Nb$_5$Si$_3$ (pentaniobium trisilicide) (I4/mcm, tetragonal) by HSE06 hybrid DFT => energy of formation -0.82 eV per atom [observed: formation enthalpy = -516 kJ/mol (give or take 0.025, at 298 K)]
double perovskite Ca$_2$AlNbO$_6$ by RPBE => energy of formation -2.79 eV per atom
1T-platinum disulfide by rVV10 => energy of formation -0.39 eV per atom [observed: formation enthalpy = -108.8 kJ/mol]
CaCu5-type lanthanum pentanickel by vdW-DF2 => energy of formation -0.36 eV per atom [observed: formation enthalpy = -159.1 kJ/mol (298 K, HCl solution calorimetry)]
cubic spinel cadmium chromite by MS2 => energy of formation -2.02 eV per atom
monoclinic Fe$_4$Al$_{13}$ by HSE06 hybrid DFT => energy of formation -0.11 eV per atom
defect chalcopyrite CdIn2Te4 (I-4) by HSEsol => energy of formation -0.47 eV per atom
zircon-type thulium phosphate by vdW-DF3-opt2 => energy of formation -3.23 eV per atom [observed: formation enthalpy = -1965 kJ/mol (powder, 298.15 K, oxide-melt solution calorimetry)]
Ti$_2$CS MAX phase by HSE06 hybrid DFT => energy of formation -1.40 eV per atom
minium (red lead) by vdW-DF2 => energy of formation -1.23 eV per atom [observed: formation enthalpy = -718.6 kJ/mol, or -1.064 eV/atom (298 K, Kubaschewski thermochemical tables)]
Co1 Li3 Mn1 Ni1 O6 (C2, monoclinic) by r2SCAN meta-GGA => energy of formation -1.90 eV per atom
T′-Nd2CuO4 (I4/mmm) by RPBE => energy of formation -2.38 eV per atom
Rh2FeSn (I4/mmm) by optB88-vdW => energy of formation -0.25 eV per atom
In2 O16 Rb2 Te6 (P$\bar{1}$, triclinic) by optB86b-vdW => energy of formation -1.38 eV per atom
Na2O (Fm-3m) by rVV10 => energy of formation -1.39 eV per atom [observed: formation enthalpy = -414.22 kJ/mol, or -1.431 eV/atom (298.15 K)]
CaTiSiO5 (C2/c) by optB86b-vdW => energy of formation -3.23 eV per atom [observed: CaTiSiO5 (titanite, P21/c): formation enthalpy = -2596.7 kJ/mol (298.15 K)]
C15b ZrNi$_5$ by vdW-DF2 => energy of formation -0.35 eV per atom [observed: formation enthalpy = -209.9 kJ/mol, or -0.3625 eV/atom (powder, calorimetry)]
CsSc(SeO3)2 (Pnma) by BEEF-vdW => energy of formation -1.76 eV per atom
MnSn$_2$ (manganese distannide) (I4/mcm, tetragonal) by revPBE => energy of formation 0.03 eV per atom [observed: formation enthalpy = -27.4 kJ/mol (tetragonal, 298 K)]
CrB (Cmcm) by BEEF-vdW => energy of formation -0.51 eV per atom [observed: formation enthalpy = -75.4 kJ/mol (orthorhombic)]
chiolite Na$_5$Al$_3$F$_{14}$ by PBE+D3 => energy of formation -3.27 eV per atom [observed: formation enthalpy = -7580 kJ/mol, or -3.57 eV/atom (298 K, thermochemical tables)]
zinc-blende copper(I) fluoride by DFT (PBEsol) => energy of formation -0.69 eV per atom
HgSO$_4$ (mercuric sulfate) (Pmn2$_1$, orthorhombic) by optB88-vdW => energy of formation -1.08 eV per atom [observed: formation enthalpy = -704.17 kJ/mol, or -1.2164 eV/atom (298 K)]
B3 Cd4 Lu1 O10 (Cm, monoclinic) by revPBE => energy of formation -1.88 eV per atom
kagome metal CsTi$_3$Bi$_5$ by r2SCAN, corrected for spin-orbit coupling => energy of formation -0.36 eV per atom
B4 Mn3 (Immm, orthorhombic) by optB88-vdW => energy of formation -0.38 eV per atom [observed: formation enthalpy = -236.4 kJ/mol (orthorhombic, 298 K)]
β-ruthenium tetraphosphide (P$\bar{1}$, triclinic) by vdW-DF-cx => energy of formation -0.49 eV per atom
NaCl-type barium selenide by DFT (PBEsol) => energy of formation -2.07 eV per atom [observed: formation enthalpy = -89 kcal/mol (298.15 K)]
HgTe (F-43m) by r2SCANh => energy of formation -0.24 eV per atom [observed: formation enthalpy = -32.2 kJ/mol (cubic, 298 K)]
Ba3 Gd2 P4 S16 (Pbcn, orthorhombic) by PBE+D3 => energy of formation -1.25 eV per atom
orthorhombic lanthanum indate by LAK => energy of formation -2.85 eV per atom
orthorhombic indium vanadate by revTPSS => energy of formation -2.02 eV per atom